Computed values

When Tl$_{3}$MoF$_{6}$ (C2/m) (wavelength: 193) is calculated with HSE06 with independent particles, at long wavelengths, the long-wavelength birefringence in the independent-particle approximation with HSE06 bands is 0.026.
When HgZn2Te3 (Cc) is calculated with HSE06 with independent particles, at long wavelengths, the long-wavelength birefringence in the independent-particle approximation with HSE06 bands is 0.031 and the zero-frequency refractive index n(0) from HSE06 bands in the IPA is 2.82.
We ran HSE06 with independent particles, at long wavelengths on Cs$_{2}$CrH$_{5}$ (P4/mmm) and found that its long-wavelength birefringence in the independent-particle approximation with HSE06 bands is 0.012 and its zero-frequency refractive index n(0) from HSE06 bands in the IPA is 1.71.
We ran HSE06 with independent particles, at long wavelengths on Ba2Ca2Zn3As3F5 (R-3m) and found that its long-wavelength birefringence in the independent-particle approximation with HSE06 bands is 0.069 and its zero-frequency refractive index n(0) from HSE06 bands in the IPA is 2.47.
We ran HSE06 with independent particles, at long wavelengths on Li$_{2}$FeInO$_{4}$ (I$\bar{4}$m2) and found that its long-wavelength birefringence in the independent-particle approximation with HSE06 bands is 0.043 and its zero-frequency refractive index n(0) from HSE06 bands in the IPA is 1.98.
When AgMgF$_{5}$ (P$\bar{1}$) is calculated with HSE06 with independent particles, at long wavelengths, the long-wavelength birefringence in the independent-particle approximation with HSE06 bands is 0.364 and the zero-frequency refractive index n(0) from HSE06 bands in the IPA is 1.65.
We ran HSE06 with independent particles, at long wavelengths on kesterite CZGeS and found that its long-wavelength birefringence in the independent-particle approximation with HSE06 bands is 0.008 and its zero-frequency refractive index n(0) from HSE06 bands in the IPA is 2.49. In experiments on Cu2ZnGeS4 (I-4), the refractive index is 2.65 (at 886 nm, variable-angle spectroscopic ellipsometry).